DFT results

Q: What does r2SCAN+rVV10 give for PbCu2SiS4 [P3121]?
A: The density-of-states mass of the electrons is 3.35 mₑ, the electron mass in the lightest direction is 0.55 mₑ, the electron mass in the heaviest direction is 1.46 mₑ, the electrons' distance to the next band at their edge is 0.54 eV, the density-of-states mass of the holes is 1.57 mₑ and the hole mass in the lightest direction is 1.00 mₑ.

Task: estimate the GGA-PBE result for an intermetallic IrBe(110) slab [Pm-3m].
Answer: surface energy 2.55 J/m²

Task: estimate the VASP (PBEsol) result for B-doped diamond (C) grown at 1100 °C with a dopant concentration of 10^17.4 cm⁻³.
Answer: log10 of the holes per cm³ 16.28 and supersaturation -1.02 eV

Q: What does r2SCAN+rVV10 give for an intermetallic ScAu4(110) slab [I4/m]?
A: The surface energy is 1.64 J/m².

Task: estimate the GGA-PBE result for a (0001)-oriented surface of potassium zinc antimonide KZnSb [P63/mmc].
Answer: ionization potential 1.60 eV

Task: estimate the DFT code (PBE) result for the Ir/ZnS stack on (110) silicon (ZnS thickness: 2 atomic layers).
Answer: electron barrier 0.916 eV, log10 of the density of mid-gap states 13.34 per eV and cm² and work of separation 0.767 J/m²

Q: What does r2SCAN+U give for a neutral O vacancy (VO) in beryllium chromium oxide BeCrO4 [I-4] (O-rich growth conditions)?
A: The defect formation energy is 3.52 eV.

Task: estimate the DFT code (PBEsol) result for ZrO2: monoclinic ZrO2 with 1 C and 2 Y added, and 2 Zr removed, structure 995e4f.
Answer: energy from the start -0.92 eV

Task: estimate the r2SCAN+rVV10 result for the barium magnesium antimonide BaMg2Sb2 [P-3m1].
Answer: volume 32.1 Å³ per atom
In experiments on it, the volume is 31.92 Å³/atom (diffraction).

Q: What does r²SCAN give for a (01-18)-oriented surface of sodium bismuth telluride Na2Bi3Te6 [R-3m]?
A: The work function is 4.26 eV.

Task: estimate the r²SCAN result for Hg3TeO6 [Ia-3].
Answer: energy of formation -0.71 eV per atom

Q: What does r²SCAN give for AcPtInSn2 [Imm2]?
A: The energy of formation is -0.76 eV per atom.

Task: estimate the HSE result for LiBaAs [P-6m2].
Answer: computed band gap 1.22 eV

Task: estimate the r²SCAN result for CuNb3PS4 [Pmm2].
Answer: volume 17.7 Å³ per atom

Task: estimate the r2SCAN+rVV10 result for intermetallic Nb3Sn8 [C2/c] (spin-unpolarized).
Answer: volume 23.4 Å³ per atom

Q: What does GGA-PBEsol give for the (110) GaP substrate covered with 3 atomic planes of ZnSe followed by Ag?
A: The log10 of the density of mid-gap states is 13.10 per eV and cm² and the work of separation is 1.06 J/m².